Calculated properties

AMSET without the carriers' screening of phonons (r²SCAN's bands fitted to HSE06's, with spin-orbit coupling) gives ScInS3 (Cmc21) a polar optical phonon (POP) fraction of intrinsic electron scattering at 600 K of 95 %, a thermoelectric power factor (PF) anisotropy ratio, best/worst axis, with electron doping optimised for the best axis (AMSET, T = 600 K) of 39.2, a peak n-type thermoelectric power factor S²σ at 600 K along the most favorable axis, from AMSET of 17.5 μW/(cm K²), an n-type electrical conductivity from AMSET at a carrier density of 10¹⁹ cm⁻³ and T = 600 K of 7 S/cm and a μ<sub>e</sub> (n = 10¹⁹ cm⁻³, 600 K, AMSET) of 5 cm² V⁻¹ s⁻¹.

r²SCAN predicts that monoclinic ZnBeSi<sub>2</sub>N<sub>4</sub> (Pc) has a shear modulus of elasticity of 150 GPa and an elastic modulus of 368 GPa.

HSE predicts that monoclinic ScSbS<sub>3</sub> (P2<sub>1</sub>/m) has a calculated E<sub>g</sub>^dir of 1.81 eV, a crystal density of 3.46 g cm⁻³ and a formation energy ΔE<sub>cp</sub> relative to the most competing phases of 42 meV per atom.

r²SCAN predicts that rhombohedral CdZnSeS (R3m) has a phonon thermal conductivity κ<sub>ph</sub> in the direction where it is highest, from the Boltzmann equation with r2SCAN at 300 K of 5.89 W/m-K and a κ<sub>L</sub>(isotopically pure)/κ<sub>L</sub>(natural) − 1 (r2SCAN, 300 K) of 1.73 %.

AMSET without the carriers' screening of phonons (r²SCAN's bands fitted to HSE06's, with spin-orbit coupling) predicts that monoclinic HgCd<sub>2</sub>S<sub>3</sub> (Cc) has a polar optical phonon (POP) fraction of intrinsic electron scattering at 600 K of 95 %, a thermoelectric power factor (PF) anisotropy ratio, best/worst axis, with electron doping optimised for the best axis (AMSET, T = 600 K) of 1.0, a peak n-type thermoelectric power factor S²σ at 600 K along the most favorable axis, from AMSET of 3.1 μW/(cm K²), an n-type electrical conductivity from AMSET at a carrier density of 10¹⁹ cm⁻³ and T = 600 K of 117 S/cm and a μ<sub>e</sub> (n = 10¹⁹ cm⁻³, 600 K, AMSET) of 73 cm² V⁻¹ s⁻¹.

r²SCAN+rVV10 gives cubic Sr<sub>3</sub>CaO<sub>4</sub> (Pm-3m) a shear modulus of elasticity of 65 GPa and an elastic modulus of 161 GPa.

HSE gives rhombohedral aluminum carbide (R-3m) (temperature: 300) a κ<sub>ph</sub> at 300 K along the most thermally conductive direction, from the BTE at the HSE06 level of 29.56 W/m-K, an average isotopically pure lattice thermal conductivity at 300 K (BTE, HSE06) of 29.38 W/m-K, a four-phonon scattering rate normalized to the total rate for heat-carrying phonons at 300 K (BTE at the HSE06 level) of 4.0 %, a Λ at κ<sub>cum</sub>/κ<sub>L</sub> = 0.5 (HSE06 phonon BTE, 300 K) of 55.8 nm, a lattice contribution to the a-axis thermal conductivity at 300 K (HSE06 + BTE) of 29.56 W/m-K and a phononic thermal conductivity κ<sub>ph</sub> parallel to the crystallographic b axis at 300 K from the BTE at the HSE06 level of 29.56 W/m-K.

HSE predicts that MgInGaTe4 (I-4) (temperature: 300) has a lattice thermal conductivity along the c axis at 300 K (BTE, HSE06) of 3.16 W/m-K.

r²SCANh gives rhombohedral Na<sub>4</sub>Cu<sub>3</sub>FeO<sub>8</sub> (R-3m) a crystal density of 4.82 g cm⁻³ and a formation energy ΔE<sub>cp</sub> relative to the most competing phases of 23 meV per atom.

r²SCAN predicts that the (100) cubic MgZr<sub>3</sub>N surface (Pm-3m) has a γ<sub>surf</sub> of 1.63 J m⁻².

HSE gives monoclinic monocalcium aluminate (P2<sub>1</sub>) a calculated E<sub>g</sub>^dir of 6.18 eV.

r²SCAN gives hexagonal Ho<sub>3</sub>Zr<sub>2</sub>Sn<sub>3</sub> (P6<sub>3</sub>/mcm) a crystal density of 8.42 g cm⁻³, a formation energy ΔE<sub>cp</sub> relative to the most competing phases of 3 meV per atom and a DOS at the Fermi level of 0.76 per eV per atom.

r²SCAN predicts that the (112) surface of tetragonal Ru2Si3 (P-4c2) has a γ<sub>surf</sub> of 2.11 J m⁻².

r²SCAN predicts that orthorhombic CsAuO<sub>2</sub> (Cmcm) has an average volume per atom of 24.7 Å3/atom.

Boltzmann equation in r²SCAN, with Ca's mass set to 144.2 gives lakargiite (calcium zirconate) (temperature: 300, mass of: Ca, mass: 144.2) a coherence fraction κ<sub>C</sub>/(κ<sub>P</sub> + κ<sub>C</sub>) at 300 K from r2SCAN BTE calculations with one element's mass modified of 13.85 %, a Γ<sub>4ph</sub>/Γ<sub>total</sub> of heat-carrying phonons at 300 K (r2SCAN, BTE, mass of one element changed) of 13.7 %, a phonon MFP at 50% κ<sub>L</sub> accumulation at 300 K from the r2SCAN BTE with the atomic mass of one element modified of 37.8 nm, an a-axis lattice thermal conductivity κ<sub>lat</sub> at 300 K with mass substitution on one element (r2SCAN, phonon BTE) of 3.44 W/m-K, a phonon thermal conductivity along the b axis at T = 300 K from r²SCAN Boltzmann transport calculations with the mass of one atomic species modified of 3.72 W/m-K and a lattice thermal conductivity along the c axis at 300 K (BTE, r2SCAN, one element's mass modified) of 3.63 W/m-K.

r²SCAN gives rhombohedral Ti<sub>5</sub>CN<sub>4</sub> (R-3m) a proportion of the positive part of the thermal expansion coefficient α at 300 K cancelled by phonons with Grüneisen parameter γ < 0, from the r2SCAN functional of 0.00 % and an orientationally averaged coefficient of linear thermal expansion α<sub>L</sub> at 300 K from fully quasiharmonic r²SCAN calculations of 7.4 ppm/°C. As measured, TiC0.2N0.8 (alloy, Fm-3m) has a linear thermal expansion coefficient of 9.28 10⁻⁶/K (298 to 1273 K, high-temperature powder XRD).